In experiments on unstrained CuAlO2 (P63/mmc), the volume is 9.99 Å³/atom (diffraction). We ran DFT-HSE06 on 2H-copper aluminum oxide ([11-20] axis strained uniaxially by +0.8%) and found that its average volume per atom is 10 Å3/atom.

We ran r2SCAN+D3(BJ) on ScTlTe<sub>3</sub> in Cmc2<sub>1</sub>, #36 and found that its density is 6.292 g/cc, its mean NN distance is 2.867 angstrom, its unit-cell parameter a is 4.316 angstrom, its cell parameter along the b axis is 21.69 angstrom, its c-axis length is 7.130 angstrom and its mean bond length between the Tl site and its 4 nearest neighbours is 2.877 angstrom.

We ran DFT-PBEsol on TiPdGe in P-6m2, #187 and found that its compression modulus is 164 GPa.

We ran DFT-r2SCAN on Co<sub>4</sub>AsP<sub>3</sub>Se<sub>4</sub> in Cm, #8 and found that its density is 6.563 g/cc, its mean NN distance is 2.285 angstrom, its unit-cell parameter a is 9.280 angstrom, its cell parameter along the b axis is 6.997 angstrom, its c-axis length is 7.255 angstrom and its ∠(a, c) of the conventional cell is 129.4 °.

We ran SevenNet-l3i5 (machine-learned potential) on Mg<sub>2</sub>AgO<sub>6</sub>Cl in R3, #146 (remark: doubtful: it relaxed to a cell whose proportions differ from the given one's by over 8%) and found that its average volume per atom is 16 Å3/atom.

We ran DFT-r2SCAN on W<sub>3</sub>CrO<sub>12</sub> in Cm, #8 (+3% isotropic strain within the (001) plane) and found that its E<sub>strained</sub> − E<sub>unstrained</sub> is 7.647 meV/atom and its mean in-plane stress (negative in compression) is 3.960 GPa.

We ran PET-OMAD-S (machine-learned potential) on Hf<sub>2</sub>W<sub>7</sub> in P-3m1, #164 (-3% isotropic strain within the (0001) plane) and found that its average volume per atom is 16 Å3/atom.

We ran Stillinger-Weber (force field) on Cd<sub>5</sub>ZnSe<sub>5</sub>Te in P3, #143 and found that its polycrystalline shear modulus in the Voigt-Reuss-Hill approximation is 29.21 GPa, its Young's modulus (Voigt–Reuss–Hill average) is 74.33 GPa, its elastic stiffness constant C<sub>11</sub> is 95.02 GPa, its elastic stiffness constant C<sub>12</sub> is 36.18 GPa, its elastic stiffness constant C<sub>13</sub> is 31.83 GPa and its elastic stiffness constant C<sub>33</sub> is 99.41 GPa.